DFT results

compound, space group, case, experiment, theory, remark, result
(101)-oriented RuCo₄Si₅ surface, P4/mmm, 11.1 Å thick, -, r²SCAN, -, "near-Fermi-level density of states (DOS, window half-width ≈ 0.2 eV) 0.295 states/eV per atom; spin polarization near the Fermi level 8.22 %; maximum local spin moment 0.988 Bohr magnetons"
Y₃Ir₂AgIn₃, P31m, "substitutional Zn on the Ir site (Zn_Ir), 1-in-6 replacement", -, GGA-PBEsol, -, substitution energy E_sub 0.25 eV
Sc₂BiSbTe₆, Pm, -, -, rVV10, -, shear modulus (VRH average) 20.07 GPa; isotropic Young's modulus in the Voigt–Reuss–Hill (VRH) scheme 50.43 GPa; Hill-averaged Poisson ratio 0.256; harmonic mean of the directional hole effective masses 0.550 m_e
(001)-oriented CrRu₃ surface, Pmmn, 9.2 Å thick, -, r²SCAN, -, WF 4.64 eV
(100)-oriented SrZnAsF surface, P4/nmm, 8.1 Å thick, -, vdW-DF-C09, doubtful: it includes the strain energy of another functional's geometry, surface energy γ 0.98 J m-2
TaNbVO6, Cm, -, -, SevenNet-l3i5 (machine-learned potential), -, shear modulus (VRH average) 52.29 GPa; isotropic Young's modulus in the Voigt–Reuss–Hill (VRH) scheme 135.1 GPa; frequency of the highest optical mode at Γ in the computed cell 777.6 cm^-1; ΔE_mix vs. C2/m Ta₂VO₆ and C2/m Nb₂VO₆ -0.139 meV/atom; Hill-averaged Poisson ratio 0.292; longitudinal acoustic velocity (polycrystalline average) 5.478 km s⁻¹
Nb₆Zn₂Mg₃In, I4mm, -, -, PET-OMat-S (machine-learned potential), -, E_form 0.08 eV/atom
(100)-oriented Si₇C surface, I4̄2m, 10.3 Å thick, -, LDA, -, E_vac − E_VBM 4.95 eV
SrAg3Ga2, C2/m, -, -, GGA-PBEsol, -, E_form -0.25 eV/atom
ordered Sn₁.₅Si₂.₅GeC₃, P1, "substitutional Sb on the Si site (Sb_Si) (site 5 of 5), 1-in-10 replacement", -, HSE06, "doubtful: the cells may differ in a second way, such as a distortion that only some of them made, so their differences needn't come from the stated change", "near-Fermi-level density of states (DOS, window half-width ≈ 0.4 eV) 0.105 states/eV per atom"
Ti2Ni3Si4, P-3m1, "(11-20) surface, 5.7 Å film", -, r²SCAN, -, WF 4.47 eV
Ti₂Sn, P6₃/mmc, "substitutional Si on the Ti site (Si_Ti) (11-fold site), 1-in-24 replacement", -, r2SCAN+SOC, -, "near-Fermi-level density of states (DOS, window half-width ≈ 0.4 eV) 0.815 states/eV per atom"
Sr₃Mg₃Ga₈, C2/m, "neutral Mg-on-Sr antisite defect (Mg_Sr) (site 1 of 2), 28-atom supercell, referenced to the pure elements", -, r²SCAN, -, energy of formation 2.13 eV
Ca₃Pt₄Zn₇, P1̄, "substitutional Ta on the Ca site (Ta_Ca) (18-fold site), 1-in-6 replacement", -, MACE-MPA-0 (machine-learned potential), -, substitution energy E_sub 2.34 eV
EuFe4Al8, I4/mmm, "neutral Fe vacancy, 26-atom cell, from the pure elements", -, PET-OMat-S (machine-learned potential), -, energy of formation 1.80 eV
Au3Ag12Cu, P4/mmm, "Pd substituting for Ag (site 1 of 5), 1 in 24", -, r²SCAN, -, average bond length at the dopant site (12 nearest neighbors) 2.815 Å; lattice volume change on a per-atom basis -0.491 %
Y3AgAl3Ge2, P-62m, "(10-10) surface, 18.1 Å film", -, r²SCAN, -, mean nearest-neighbor separation 2.767 Å; vertical distance between the film's topmost and bottommost nuclei 17.06 Å; minimum distance between any two atoms 2.644 Å
W₂MoCrC₄, P6̄2m, -, -, HSE06, doubtful: it includes the strain energy of another functional's geometry, E_form 0.17 eV/atom
KCr₃S₅, C2/m, "neutral S-site vacancy (V_S) (site 4 of 5), calculated in a cell of 36 atoms", -, r²SCAN, not the ground state, theoretical widest DOS gap near the Fermi level E_F 0.377 eV; theoretical energy gap between occupied and unoccupied states 0.086 eV
(110)-oriented Sc₂RuCo surface, Fm3̄m, 11.0 Å thick, -, HSE12s, -, WF 3.77 eV
ilmenite-type ZnSnO3, R-3, "(10-11) surface, 17.5 Å film", "bulk ZnSnO3 (R-3): band gap = 3.7 eV (powder, optical absorption)", HISS, -, theoretical electronic band gap 3.95 eV
L12 PtNi3, Pm-3m, -, "saturation moment per atom = 0.415 μB (Cu3Au type, 0 K, ordered state)", GGA-PBEsol, -, magnetic moment per atom 0.59 Bohr magnetons per atom
SrNi₄P₂, -, "thin film exposing the (001) face, thickness t ≈ 9 Å (ordered-cell indices), Zr substitution at the outermost Sr sites", -, GGA-PBEsol, -, theoretical electronic band gap 0.00 eV
(100)-oriented Cd₂HgS₃ surface, Cmc2₁, 6.2 Å thick, -, PBEsol+D3, doubtful: it includes the strain energy of another functional's geometry, surface energy γ 0.60 J m-2